[DFT-r2SCAN] MgAuZn2(310) surface in #216: vacuum work function = 4.13 eV
[DFT-r2SCAN] Li2MgGa4(11-21) surface in #194: vacuum work function = 3.69 eV
[r²SCAN+rVV10] Sn2AsTe(21-34) surface in #166: vacuum work function = 4.53 eV
[DFT-r2SCAN] MnCu3 in Pm-3m, (111) surface: vacuum work function = 4.57 eV
[DFT-r2SCAN] Hf3C2N(10-1) surface in #12: vacuum work function = 3.02 eV
[DFT-r2SCAN] Fe3Rh2Ir3(102) surface in #123: vacuum work function = 4.57 eV
[DFT-r2SCAN] rock-salt InP in Fm-3m, (110) surface: vacuum work function = 4.56 eV [experimental value: InP (F-43m): work function = 4.65 eV ((110) face)]
[DFT (LDA)] ErMg2Hg3(10-13) surface in #164: vacuum work function = 4.01 eV
[DFT-r2SCAN] Li4Nd3Ge4(110) surface in #71: vacuum work function = 3.20 eV
[DFT-r2SCAN] MoOsB4(001) surface in #51: vacuum work function = 4.84 eV
[DFT-r2SCAN] La2NiN2(110) surface in #139, NM calculation: vacuum work function = 2.48 eV
[DFT-r2SCAN] BaLaAg2O4(102) surface in #123: vacuum work function = 3.35 eV
[DFT-PBEsol] CaAu2Ga8(105) surface in #139: vacuum work function = 4.27 eV
[DFT-PBEsol] fluorite-type CuAl2 in Fm-3m, (210) surface: vacuum work function = 4.31 eV
[r²SCAN+rVV10] Ta2W3Si10(103) surface in #139: vacuum work function = 5.01 eV
[DFT-r2SCAN] Zn11Pb in I41/amd, (110) surface: vacuum work function = 4.12 eV
[r²SCAN+rVV10] HfPo2Te3(010) surface in #63: vacuum work function = 4.56 eV
[r²SCAN+rVV10] RePt2(01-12) surface in #164: vacuum work function = 5.07 eV
[DFT-r2SCAN] MnRuSn(100) surface in #62: vacuum work function = 3.99 eV
[DFT-r2SCAN] Ti2SiC(10-13) surface in #194: vacuum work function = 4.19 eV
[DFT-r2SCAN] NaPd3Hg5(100) surface in #38: vacuum work function = 3.75 eV
[DFT-r2SCAN] Tc5Si3(101) surface in #140: vacuum work function = 4.83 eV
[DFT-PBEsol] SrLa2Si2S2(10-17) surface in #166: vacuum work function = 2.85 eV
[DFT-r2SCAN] MoTc2Si in P42/mmc, (201) surface: vacuum work function = 4.48 eV
[DFT-r2SCAN] TiIr2Zn(210) surface in #225: vacuum work function = 4.24 eV
[DFT-r2SCAN] Hf2IrAl3(010) surface in #40: vacuum work function = 4.07 eV
[DFT-r2SCAN] MgCoIn(100) surface in #131: vacuum work function = 3.75 eV
[DFT-r2SCAN] D022-TiGa3(101) surface in #139: vacuum work function = 4.52 eV
[r²SCAN+rVV10] SrCaIn4Sb2As2(01-11) surface in #164: vacuum work function = 4.01 eV
[DFT-r2SCAN] Co5In11(110) surface in #10: vacuum work function = 3.95 eV
[DFT-r2SCAN] K3La2O4(0001) surface in #164: vacuum work function = 3.19 eV
[DFT-r2SCAN] ScNi2B2C(131) surface in #63, NM calculation: vacuum work function = 4.54 eV